Computed values

We ran r²SCAN on AlNb4N5 (C2/m, #12) (biaxially strained by -1% in the (100) plane) and found that its lattice parameter a is 10.42 Å, its lattice constant b is 3.029 Å, its unit cell dimension c is 7.415 Å, its D_calc is 7.580 g/cm³, its mean NN distance is 2.075 Å and its smallest first-neighbour distance of aluminum is 1.948 Å. When CdSSe4 (Pmn2_1, #31) (uniaxial [100] strain of +0.8%) is calculated with r2SCAN+D3(BJ), the lattice parameter a is 7.695 Å, the lattice constant b is 7.156 Å, the unit cell dimension c is 6.961 Å, the D_calc is 3.989 g/cm³, the mean NN distance is 2.349 Å and the smallest first-neighbour distance of selenium is 2.136 Å. When NiPdGe2 (Pmc2_1, #26) is calculated with r²SCAN, the lattice parameter a is 3.502 Å, the lattice constant b is 6.074 Å, the unit cell dimension c is 5.533 Å, the D_calc is 8.759 g/cm³, the mean NN distance is 2.396 Å and the smallest first-neighbour distance of germanium is 2.370 Å. We ran PBEsol on L12 Ni3Si and found that its lattice parameter a is 3.461 Å, its D_calc is 8.179 g/cm³, its mean NN distance is 2.447 Å, its smallest first-neighbour distance of nickel is 2.447 Å and its maximum first-shell Ni–neighbour separation r_max is 2.447 Å. Experiment gives it a = 3.5 Å (L1_2) and a density of 7.91 g/cm³ (X-ray). When Ti2BiNaO6 (P4/mmm, #123) is calculated with PBEsol, the lattice parameter a is 3.853 Å, the unit cell dimension c is 7.753 Å, the D_calc is 6.112 g/cm³ and the mean NN distance is 2.075 Å. Experimentally, Na0.5Bi0.5TiO3 (alloy, rhombohedral perovskite, R3c) has a density of 6.01 g/cm³ (ceramic, X-ray density, powder XRD Rietveld). When TiWO4 (P2_1/c, #14) is calculated with PBEsol, the lattice parameter a is 5.558 Å, the lattice constant b is 4.753 Å, the unit cell dimension c is 5.574 Å, the D_calc is 7.574 g/cm³, the mean NN distance is 1.972 Å and the conventional unit-cell parameter β is 118.3 °. We ran PBE on Co2EuSi2 (I4/mmm, #139) (biaxially strained by -3% in the (001) plane) and found that its lattice parameter a is 3.797 Å, its unit cell dimension c is 10.36 Å, its D_calc is 7.248 g/cm³, its mean NN distance is 2.404 Å, its smallest first-neighbour distance of silicon is 2.249 Å and its maximum first-shell Si–neighbour separation r_max is 2.249 Å. In the lab, unstrained Co2EuSi2 (I4/mmm) shows a = 3.913, c = 9.825 Å (30 K, synchrotron powder diffraction). We ran PBEsol on Ni3Fe3C2 (C2, #5) (uniaxial [001] strain of -1.5%) and found that its lattice parameter a is 7.844 Å, its lattice constant b is 4.597 Å, its unit cell dimension c is 4.241 Å, its D_calc is 7.985 g/cm³, its mean NN distance is 1.876 Å and its smallest first-neighbour distance of iron is 1.875 Å. When kagome FeGe (ferromagnetic) is calculated with PBE, the lattice parameter a is 4.969 Å, the unit cell dimension c is 4.058 Å, the D_calc is 7.376 g/cm³ and the mean NN distance is 2.485 Å. When FeGe (B35 (CoSn-type) kagome, above CDW transition, P6/mmm) is measured, a = 4.983, c = 4.049 Å (single crystal, 150 K, synchrotron single-crystal XRD). We ran PBE+D3(BJ) on PtSn2TiS8 (P2/m, #10) (uniaxial [100] strain of -0.75%) and found that its lattice parameter a is 6.219 Å, its lattice constant b is 3.579 Å, its unit cell dimension c is 10.86 Å, its D_calc is 5.060 g/cm³, its mean NN distance is 2.448 Å and its smallest first-neighbour distance of platinum is 2.397 Å. We ran r²SCAN on BaNiO3-type ZrBaSe3 and found that its lattice parameter a is 7.211 Å, its unit cell dimension c is 6.435 Å, its D_calc is 5.335 g/cm³ and its mean NN distance is 2.868 Å. We ran PBE on Nb2CN (Pmmm, #47) (uniaxial [010] strain of +0.75%) and found that its lattice parameter a is 3.130 Å, its lattice constant b is 6.359 Å, its unit cell dimension c is 8.918 Å, its D_calc is 7.927 g/cm³, its mean NN distance is 2.207 Å and its smallest first-neighbour distance of carbon is 2.182 Å. When Mn4Cu3CaO12 (Im-3, #204) is calculated with PBE+U, the lattice parameter a is 7.399 Å. Measurements on it find a = 7.241 Å (cubic perovskite-like, X-ray diffraction). We ran PBE on Ga2Pt2Y (I4/mmm, #139) (biaxially strained by -3% in the (110) plane) and found that its lattice parameter a is 4.229 Å, its unit cell dimension c is 10.44 Å, its D_calc is 11.05 g/cm³, its mean NN distance is 2.623 Å, its smallest first-neighbour distance of yttrium is 3.103 Å and its maximum first-shell Y–neighbour separation r_max is 3.368 Å. We ran PBE on ordered AlP0.5As0.5 (R-3m, #166) (biaxially strained by +2% in the (0001) plane) and found that its lattice parameter a is 3.709 Å, its unit cell dimension c is 17.92 Å, its D_calc is 3.729 g/cm³, its mean NN distance is 2.589 Å, its smallest first-neighbour distance of phosphorus is 2.567 Å and its maximum first-shell P–neighbour separation r_max is 2.567 Å. We ran PBEsol on AlIn2PAs2 (P3m1, #156) and found that its lattice parameter a is 4.158 Å, its unit cell dimension c is 10.19 Å, its D_calc is 4.760 g/cm³ and its mean NN distance is 2.505 Å. We ran PBEsol on Al2Nb (I4/mmm, #139) (at 9 GPa) and found that its lattice parameter a is 3.028 Å, its unit cell dimension c is 9.924 Å, its D_calc is 5.359 g/cm³, its mean NN distance is 2.673 Å, its smallest first-neighbour distance of niobium is 2.740 Å and its maximum first-shell Nb–neighbour separation r_max is 3.253 Å. When AlNiTl2F7 (Imma, #74) is calculated with PBE+U, the lattice parameter a is 7.672 Å, the lattice constant b is 10.51 Å and the unit cell dimension c is 8.214 Å. When Ca3Hf3Cd2C2 (P-4m2) (-1.5% biaxial strain in the (001) plane) is calculated with r²SCAN, the lattice parameter a is 4.603 Å, the unit cell dimension c is 9.831 Å, the D_calc is 7.210 g/cm³, the mean NN distance is 2.498 Å, the smallest first-neighbour distance of carbon is 2.181 Å and the maximum first-shell C–neighbour separation r_max is 2.735 Å. When Cu3SbSe4 (I-42m, #121) (biaxially strained by +1% in the (001) plane) is calculated with PBEsol, the lattice parameter a is 5.689 Å, the unit cell dimension c is 11.04 Å, the D_calc is 5.840 g/cm³, the mean NN distance is 2.413 Å, the smallest first-neighbour distance of selenium is 2.381 Å and the maximum first-shell Se–neighbour separation r_max is 2.631 Å. As measured, unstrained Cu3SbSe4 (I-42m) has a = 5.654, c = 11.256 Å (298 K) and a density of 6 g/cm³ (298 K, pycnometric). When Cr3Y4O12 (R-3, #148) is calculated with PBE+U, the lattice parameter a is 5.405 Å and the unit cell dimension c is 25.29 Å. We ran PBE on Zr2Ba2N3F3 (P4mm, #99) (biaxially strained by -0.5% in the (001) plane) and found that its lattice parameter a is 4.288 Å, its unit cell dimension c is 9.510 Å, its D_calc is 5.281 g/cm³, its mean NN distance is 2.255 Å, its smallest first-neighbour distance of nitrogen is 1.913 Å and its maximum first-shell N–neighbour separation r_max is 2.172 Å. We ran PBEsol on Ti2SnO6 (C222) and found that its lattice parameter a is 5.736 Å, its lattice constant b is 10.24 Å, its unit cell dimension c is 6.388 Å, its D_calc is 2.748 g/cm³ and its mean NN distance is 1.816 Å. We ran PBEsol on Ga3P2As (Imm2, #44) and found that its lattice parameter a is 3.896 Å, its lattice constant b is 11.69 Å, its unit cell dimension c is 5.511 Å, its D_calc is 4.579 g/cm³ and its mean NN distance is 2.368 Å. When ordered Ga0.5Al0.5P (P-4m2, #115) (uniaxial [001] strain of +0.75%) is calculated with PBEsol, the lattice parameter a is 3.849 Å, the unit cell dimension c is 5.492 Å, the D_calc is 3.238 g/cm³, the mean NN distance is 2.363 Å, the smallest first-neighbour distance of aluminum is 2.366 Å and the maximum first-shell Al–neighbour separation r_max is 2.366 Å. When FeMnVTi (P4mm, #99) (at 2.5 GPa) is calculated with PBEsol, the lattice parameter a is 2.871 Å, the unit cell dimension c is 5.767 Å, the D_calc is 7.324 g/cm³, the mean NN distance is 2.469 Å, the smallest first-neighbour distance of iron is 2.479 Å and the maximum first-shell Fe–neighbour separation r_max is 2.989 Å. We ran PBEsol on ordered Ge0.25Si0.75O2 (Cmmm, #65) and found that its lattice parameter a is 5.987 Å, its lattice constant b is 6.033 Å, its unit cell dimension c is 5.474 Å, its D_calc is 4.785 g/cm³, its mean NN distance is 1.783 Å and its smallest first-neighbour distance of germanium is 1.860 Å. We ran PBE+U on NiNdSrO4 (Cmcm, #63) and found that its lattice parameter a is 5.399 Å, its lattice constant b is 12.42 Å and its unit cell dimension c is 5.431 Å. We ran rVV10 on SnGe3Se2Te2 (Pm, #6) and found that its lattice parameter a is 4.615 Å, its lattice constant b is 4.183 Å, its unit cell dimension c is 11.80 Å, its D_calc is 5.468 g/cm³, its mean NN distance is 2.741 Å and its conventional unit-cell parameter β is 90.85 °. We ran PBEsol on TiZrPb2O6 (I4mm, #107) (biaxially strained by -1.5% in the (001) plane) and found that its lattice parameter a is 5.584 Å, its unit cell dimension c is 8.521 Å, its D_calc is 8.120 g/cm³, its mean NN distance is 2.034 Å, its smallest first-neighbour distance of zirconium is 1.938 Å and its maximum first-shell Zr–neighbour separation r_max is 2.465 Å. When Pd (Fm-3m, #225) (at 5 GPa) is calculated with PBE, the lattice parameter a is 3.905 Å, the D_calc is 11.87 g/cm³, the mean NN distance is 2.761 Å, the smallest first-neighbour distance of palladium is 2.761 Å, the maximum first-shell Pd–neighbour separation r_max is 2.761 Å and the relative change in volume ΔV/V_0 is -2.708 %. Experiment gives Pd (cubic, Fm-3m) at ambient pressure a density of 12.02 g/cm³ (293 K). Experiment gives Pd (fcc, Fm-3m) at ambient pressure a = 3.89 Å (298 K). When ordered Cd0.75Hg0.25Te (Cm, #8) is calculated with PBEsol, the lattice parameter a is 16.97 Å, the lattice constant b is 4.585 Å, the unit cell dimension c is 7.914 Å, the D_calc is 6.391 g/cm³, the mean NN distance is 2.803 Å and the conventional unit-cell parameter β is 117.8 °.